Calculated properties

According to PBEsol on HSE06 bands + SOC, InGa3N4 in Amm2 has an electron mobility at 300 K (mean over directions) of 2361 cm²/(V s), an electron mobility at 300 K (in the strained plane, on average) of 2381 cm²/(V s), an electron mobility at 300 K (normal to the strained plane) of 2320 cm²/(V s), a hole mobility at 300 K (mean over directions) of 130.6 cm²/(V s), a hole mobility at 300 K (in the strained plane, on average) of 157.7 cm²/(V s) and a hole mobility at 300 K (normal to the strained plane) of 76.45 cm²/(V s).
According to LDA+U, orthorhombic Cd2Cu2KCsS4 in Cmm2 (remark: doubtful: the cell and its end members may not have kept one structure) has an energy of mixing from CsCuCdS2 and KCuCdS2 in the Cmme structure of 7.196 meV/atom.
According to r2SCAN0, Ga3PAs2 in Imm2 (on the lattice of Al3PAs2) has a calculated smallest direct gap of 2.567 eV.
According to PBEsol, Ta3Os2RuFe3Zn3 in Imm2 has a density of 14.07 g/cm³, a mean distance to the nearest neighbour of 2.601 Å, a lattice constant a of 4.259 Å, a lattice constant b of 12.78 Å, a lattice constant c of 6.019 Å and a mean distance from Ru to its 8 nearest neighbours of 2.599 Å.
At the HSE06 level, tetragonal PbMg2SiAs4 in I-4 shows an elastic Debye temperature of 267.0 K.
At the vdW-DF2 level, trigonal K2NaI3 in P-3m1 shows a mean electron mass of 0.31 electron masses.
At the PBEsol level, monoclinic HgSr2O2Cl2 in C2/m (+1% biaxial strain in the (001) plane, other dimensions held) shows an energy relative to the unstrained cell of 1.089 meV/atom and a mean in-plane stress, positive in tension of 0.784 GPa.
At the HSE06+D3(BJ) level, hexagonal Al3InSe4 in P63mc shows a mean electron mass of 0.45 electron masses.
At the PBEsol level, monoclinic Sn3Ge5 in Cm (+2% biaxial strain in the (001) plane) shows a density of states within about 0.2 eV of the Fermi level of 0.085 states/eV per atom, an energy relative to the unstrained cell of 6.774 meV/atom and a mean in-plane stress, positive in tension of 1.948 GPa.
According to LDA, trigonal Mo2ZrSiC4 in P3m1 (+1% biaxial strain in the (10-10) plane) has a density of states within about 0.2 eV of the Fermi level of 0.346 states/eV per atom.
At the Stillinger-Weber (force field) level, tiemannite (mercuric selenide) (-2% biaxial strain in the (111) plane) shows an energy relative to the unstrained cell of 6.213 meV/atom and a mean in-plane stress, positive in tension of -1.797 GPa.
According to PBEsol, rhombohedral Zn2Cd3S4Se in R3m (-1% uniaxial strain along [11-20]) has an energy relative to the unstrained cell of 0.427 meV/atom and a uniaxial stress, positive in tension of -0.594 GPa.
According to TASK, NiCo3Si4 in R3 has a density of states within about 0.2 eV of the Fermi level of 0.363 states/eV per atom.
According to MS0, pyrochlore calcium pyrotantalate (-3% uniaxial strain along [111]) has a volume of 12.8 Å³ per atom. Measurements on unstrained Ca2Ta2O7 (Fd-3m) find a volume of 12.67 Å³/atom (diffraction).
At the PET-MAD-S 1.6 (machine-learned potential) level, trigonal B4N3As in P3m1 (+2.4% biaxial strain in the (0001) plane) shows a volume of 7.8 Å³ per atom.
According to SevenNet-0 (machine-learned potential), MoGeO2 in R-3m (-3% uniaxial strain along [11-20]) has a volume of 13.6 Å³ per atom.
At the HSE06 level, double perovskite TaLa2NaO6 (+3% uniaxial strain along [100]) shows a calculated smallest direct gap of 5.838 eV.
According to PBEsol, Mg2Sc3AlO8 in R-3m (remark: doubtful) has a hole mass (harmonic mean over directions) of 1.137 m_e.
According to DD-PBE0, monoclinic CdZnSe2 in Cm (at 1 GPa) has a calculated smallest direct gap of 1.838 eV. In experiments on CdZnSe2 (alloy, F-43m) at ambient pressure, the band gap is 2.1 eV (experimental value quoted from Adachi's 2009 compilation).
According to optB86b-vdW, tetragonal InIrRuZr in I-4m2 has a density of states within about 0.4 eV of the Fermi level of 0.244 states/eV per atom.
At the mBJ level, SnSi7C8 in F-43m shows a mean electron mass of 0.36 electron masses.
According to HISS, cubic Fe5Mn in F-43m (at 5 GPa) (remark: doubtful: the run may have ended in a false, metastable or unconverged electronic or spin state) has a net moment of 3.03 μB per atom.
At the HSE06 level, monoclinic ScBr2I in C2/m (on the lattice of TlBr2I) shows a calculated band gap of 0.56 eV.
According to EV93, rhombohedral Zn2Hg3S4Te in R3m has a calculated smallest direct gap of 0.154 eV.
According to HSE06, rhombohedral TaLaSr2O6 in R-3 (on the lattice of Ba2LaTaO6) has a calculated band gap of 5.13 eV.
At the HISS level, HfRuNiSi2 in I-4m2 shows a volume of 14.0 Å³ per atom.
At the r2SCAN level, orthorhombic AlGa3P2As2 in Pmm2 (at 1.5 GPa) shows a volume of 21.1 Å³ per atom.
According to r2SCANh, tetragonal carbon dioxide (CO2) in P42/mnm has a calculated band gap of 8.09 eV.
According to PET-OMAD-S (machine-learned potential), WP2 in Cmc21 (+2% biaxial strain in the (001) plane, other dimensions held) has a lowest optical phonon at the zone centre (negative if imaginary) of 139.8 cm⁻¹.
At the r2SCAN+D3(BJ) level, gamma-indium monoselenide in R3m (-3% uniaxial strain along [1-100]) shows a volume of 29.2 Å³ per atom.
According to PET-OMat-S (machine-learned potential), tetragonal Co3WTi4 in P4/mmm has an energy of formation of -0.29 eV per atom.
According to LDA, La2GaSi2 in Immm has a volume of 22.5 Å³ per atom.